First-principles data

According to DFT-r2SCAN, Al4GaB3Sb8 [#8] has a calculated band gap of 0.00 eV.
At the DFT (LDA) level, gurimite (V2Ba3O8) (ε_biax = +2% in the (0001) plane) shows a calculated band gap of 3.72 eV. In experiments on unstrained V2Ba3O8 (R-3m), the optical gap is 3.57 eV (powder, diffuse reflectance edge).
According to DFT-HSE06, Nb3HfO8 [#166] (ε_biax = -2% in the (0001) plane) has a calculated band gap of 0.00 eV.
At the DFT-HSE06 level, MnTeS2 [R-3m] (+1% biaxial strain in the (0001) plane) shows a calculated band gap of 0.00 eV.
According to PBEsol+SOC, FeLi4N2 [#71] has a calculated band gap of 0.00 eV.
According to SCAN0, Sr2SH2 [#139] has a calculated band gap of 4.65 eV.
At the DFT-PBEsol level, Ga3ZnTi2 [#65] (-1.5% strain applied along the [100] axis) shows a calculated band gap of 0.00 eV.
According to DFT-HSE06, ZnLiNaO2 [#156] (-2.4% strain applied along the [0001] axis) has a calculated band gap of 3.42 eV.
At the DFT-PBEsol level, Ga2B3As3Sb2 [#44] (cell parameters taken from Al2B3As3Sb2) shows a calculated band gap of 0.00 eV.
According to DFT-HSE06, AgNa2CsO2 [#139] has a calculated band gap of 3.19 eV.
At the SCAN0 level, SnCr2NiO6 [#146] shows a calculated band gap of 5.74 eV.
According to HSEsol, TlRb4H5 [#166] has a calculated band gap of 1.06 eV.